Calculated properties

Bi2Te3 (C2/m) / r2SCAN+rVV10 / volume: 34.7 Å³ per atom; vs observed: Bi2Te3 (R-3m): volume = 33.87 Å³/atom (diffraction)
MnTe2O5 (P42/nbc) / r2SCAN+U / volume: 15.7 Å³ per atom; vs observed: volume = 15.58 Å³/atom (diffraction)
Cu2GeSeS2 (Imm2) / r2SCAN+rVV10 / volume: 19.1 Å³ per atom
Li18Ta18CO36 (P-6m2), NSP calculation / r2SCAN meta-GGA / volume: 9.6 Å³ per atom
B1 LaTe / r2SCAN+rVV10 / volume: 33.7 Å³ per atom; vs observed: volume = 33.22 Å³/atom (diffraction)
SnICl (Pnma) / r2SCAN+rVV10 / volume: 31.7 Å³ per atom
MgCl6 (C2/m) / r2SCAN+rVV10 / volume: 24.6 Å³ per atom
Ge4TeSe3 (Pmn21) / r2SCAN+rVV10 / volume: 24.2 Å³ per atom